DFT results

* NiVAs$_2$ [Pmn2$_1$, orthorhombic], ε_[100] = -1.6%, uniaxial: DFT-PBE net magnetic moment 0.24 μB per atom
* ZrCl$_4$ [P2/c, monoclinic]: vdW-DF-cx calculated band gap 3.46 eV
* InN [P6$_3$/mmc, hexagonal]: GFN1-xTB (tight binding) volume 15.2 Å³ per atom [experimental value: InN (P63mc): volume = 15.39 Å³/atom (diffraction)]
* Ag$_3$SBr [R3, rhombohedral]: PET-MAD-S 1.6 (machine-learned potential) lowest optical phonon at the zone centre (negative if imaginary) 33.31 cm⁻¹
* antiperovskite Co$_3$GaN, in the unit cell of Cr$_3$GaN: PET-OMat-S (machine-learned potential) shear modulus (Hill average) 74.19 GPa, Young's modulus (Hill average) 189.6 GPa, elastic constant C11 265.0 GPa, elastic constant C12 80.47 GPa, elastic constant C44 64.09 GPa, Poisson's ratio (Hill average) 0.278
* thiospinel CuTi2S4 [Fd-3m], -2% biaxial strain in the (001) plane: GFN1-xTB (tight binding) volume 17.5 Å³ per atom [experimental value: unstrained CuTi2S4 (Fd-3m): volume = 17.89 Å³/atom (293 K, diffraction)]
* InGaPSb [R3m, rhombohedral]: TPSS density of states within about 0.2 eV of the Fermi level 0.143 states/eV per atom
* HfZrO$_4$ [Pmmn, orthorhombic], 3 GPa: DFT-PBEsol calculated band gap 4.16 eV
* LaTiNO$_2$ [Pmma, orthorhombic]: MS2 mean electron effective mass 0.48 electron masses
* Sn$_4$Si$_4$C$_5$Ge$_3$ [Pm, monoclinic], biaxial ε$_∥$ = -2.25%, (100) plane: PET-OMat-S (machine-learned potential) energy relative to the unstrained cell 10.12 meV/atom, mean in-plane stress, positive in tension -4.303 GPa
* ZrSnSSe3, sheet: DFT-PBEsol mean distance to the nearest neighbour 2.602 Å, height between the outermost atoms 3.146 Å, lattice constant a 3.692 Å, lattice constant b 6.624 Å, mean distance from the Zr site to its 6 nearest neighbours 2.651 Å
* Fe$_4$CoPt$_5$ [P4/mmm, tetragonal]: DFT-r2SCAN calculated band gap 0.00 eV
* Hf$_4$Co$_7$Ge$_6$ [Im$\bar{3}$m, cubic], biaxial ε$_∥$ = -0.75%, (110) plane: DFT-PBE (remark: doubtful) mean in-plane stress, positive in tension -2.769 GPa
* Rb$_2$CdHfSe$_4$ [P$\bar{6}$m2, hexagonal], biaxial ε$_∥$ = +0.75%, (0001) plane: DFT-PBE volume 36.3 Å³ per atom
* HfSeTe, two-dimensional crystal: DFT (LDA) (remark: doubtful) electron affinity 5.46 eV
* ZrNiSi$_2$ [P4mm, tetragonal]: PET-OMat-S (machine-learned potential) bulk modulus 115 GPa
* La2Si3N4O3 [P-421m]: DFT-r2SCAN (remark: without LO-TO splitting) highest zone-center phonon frequency 1024 cm⁻¹
* vacancy-ordered double perovskite Cs$_2$SnCl$_6$, biaxial ε$_∥$ = -2%, (001) plane: DFT-PBEsol volume 30.4 Å³ per atom [experimental value: unstrained Cs2SnCl6 (Fm-3m): volume = 30.97 Å³/atom (diffraction)]
* MoFeGa [I4mm, tetragonal], ε_[001] = +1.2%, uniaxial: DFT-PBEsol (remark: doubtful) density of states within about 0.2 eV of the Fermi level 0.741 states/eV per atom, mean Fermi velocity 2.968 10⁵ m/s, energy relative to the unstrained cell 0.611 meV/atom, uniaxial stress, positive in tension 1.330 GPa
* YCu [Pm$\bar{3}$m, cubic]: DFT (LDA) density of states within about 0.2 eV of the Fermi level 0.585 states/eV per atom, mean Fermi velocity 5.827 10⁵ m/s
* Li2TaNbO6 [C2/m], -1.2% uniaxial strain along [100]: DFT-PBEsol (remark: doubtful) mean electron effective mass 2.35 electron masses
* C15 ZrV$_2$ [Fd$\bar{3}$m, cubic], -3.6% (001) biaxial strain, out-of-plane dimension fixed: r2SCAN+rVV10 calculated band gap 0.00 eV [experimental value: unstrained ZrV2 (Fd-3m): band gap = 0 eV (a metal, no gap)]
* Ba$_2$CdHgO$_4$ [Pmn2$_1$, orthorhombic]: TPSS calculated smallest direct gap 0.803 eV
* MgFe6O8 [Fm-3m]: DFT-r2SCAN net magnetic moment 1.47 μB per atom